When TlSeH (P4/nmm) is calculated with DFT (r2SCAN), the V/N is 24.6 A^3/atom.
When orthorhombic NaAuTe (#63) is calculated with hybrid DFT (HSE06), the V/N is 30.8 A^3/atom. When NaAuTe (P63/mmc) is measured, the volume is 25.54 Å³/atom (diffraction).